DFT results

Formula; Symmetry; System; Functional; Calculated Eg [eV]; expt.
TaTe2; R3m; ultrathin sheet, number of layers: 3; HSE03+SOC; 0.00; bulk TaTe2 (C2/m): band gap 0 eV (metallic, no gap)